Calculated properties

## (100) BiSbSc2 surface in Pbcm, 8.3 Å thick
HSE06 hybrid DFT results
remark: doubtful
computed Eg^dir: 0.208 eV

## ordered Ga0.2Al0.8As0.8Sb0.2 in I-4m2
HSE06 hybrid DFT results
computed Eg^dir: 1.636 eV

## ordered In0.5Ga0.5Te in P-3m1, free-standing 2D crystal, N = 3 layers
HISS results
computed Eg^dir: 1.723 eV

## (100) AsF5Fr2O surface in I4mm, 9.5 Å thick
r2SCAN meta-GGA results
remark: doubtful: the cell isn't fully relaxed
computed Eg^dir: 3.953 eV

## O4Sn3 in P21/c
HSEsol results
computed Eg^dir: 2.798 eV

## (100) AlAsO4 surface in Cmmm, 6.0 Å thick
DFT-LDA results
remark: doubtful: the gap is so narrow that the bands may be crossed or inverted
computed Eg^dir: 0.216 eV

## In5P3As2 in C2
rSCAN results
computed Eg^dir: 0.605 eV
experiment: In5P3As2 (alloy, F-43m): band gap = 0.93 eV (film, 4 K, photoluminescence)

## (101) GaKPo2 surface in I4/mcm, 11.0 Å thick
HISS results
computed Eg^dir: 2.007 eV

## CoITe in C2/m, free-standing 2D crystal, 1L
HSE06 hybrid DFT results
computed Eg^dir: 1.830 eV

## (010) O2Zr surface in C2/m, 10.4 Å thick
HISS+SOC results
computed Eg^dir: 5.662 eV
experiment: bulk O2Zr (monoclinic, P21/c): smallest direct gap = 5.3 eV (electron energy loss spectroscopy)

## AgBa2O6Sb in I4/m
HSE03 results
computed Eg^dir: 2.027 eV

## ordered In0.2Ga0.8As0.8Sb0.2 in Cm
HISS results
computed Eg^dir: 1.038 eV

## (11-20) Cd2MgS2Te surface in P3m1, 4.2 Å thick
r2SCAN meta-GGA results
computed Eg^dir: 2.905 eV

## FSe2SrY in P4/nmm
HSE03 results
computed Eg^dir: 0.628 eV

## (11-20) CdCl6KSb surface in P312, 3.4 Å thick
HSE06 hybrid DFT results
computed Eg^dir: 3.243 eV

## LaSeF in P63/mmc, (11-20) surface, 8.4 Å film
HSE06 hybrid DFT results
computed Eg^dir: 3.007 eV
experiment: bulk LaSeF (P63/mmc): band gap = 2.81 eV (powder, diffuse reflectance)

## In2Ga3As3Sb2 in Cm, (010) surface, 8.5 Å film
HSE06 hybrid DFT results
computed Eg^dir: 1.605 eV

## (010) Al2Ga3NP4 surface in Cm, 3.7 Å thick
HISS results
computed Eg^dir: 3.417 eV

## (100) AgBaF5 surface in P-1, 8.3 Å thick
HISS results
computed Eg^dir: 3.689 eV

## (010) Cd2MgS3 surface in Immm, 10.7 Å thick
rev-vdW-DF2 results
computed Eg^dir: 1.129 eV

## AgK2S4V in Fddd
HSE06 hybrid DFT results
computed Eg^dir: 2.483 eV

## ZnSi2O5 in Cmcm
DFT (PBEsol) results
computed Eg^dir: 4.227 eV

## (11-20) ordered Cd0.4Hg0.6S0.4Te0.6 surface in R3m, 4.4 Å thick
HISS results
computed Eg^dir: 2.535 eV

## (001) Ag4O5Te surface in I4/m, 3.9 Å thick
HSE06 hybrid DFT results
computed Eg^dir: 1.712 eV

## BaSI in C2/m, (010) surface, 12.7 Å film
HSE06 hybrid DFT results
computed Eg^dir: 2.665 eV

## (11-20) GeO6PbTe surface in P312, 10.2 Å thick
r2SCAN+rVV10 results
computed Eg^dir: 2.872 eV

## (100) CaH4Pt surface in Immm, 3.9 Å thick
HSE06 hybrid DFT results
computed Eg^dir: 3.635 eV

## RbNa4I5 in C2/m, (010) surface, 4.6 Å film
HSE06 hybrid DFT results
computed Eg^dir: 4.497 eV

## (100) AsCuGa2Te2 surface in I-4m2, 4.2 Å thick
HSE12s results
computed Eg^dir: 1.052 eV

## BiCuP2Se6 in R-3, free-standing 2D crystal, N = 2 layers
HSE06+D3 results
computed Eg^dir: 2.537 eV
experiment: bulk BiCuP2Se6 (P-31c): band gap = 1.2 eV (powder, 295 K, diffuse reflectance)

## (100) KSTl surface in P21/m, 16.7 Å thick
r2SCAN meta-GGA results
computed Eg^dir: 2.067 eV

## SrPbSe2 in P4/mmm, (110) surface, 9.2 Å film
BLYP results
computed Eg^dir: 1.084 eV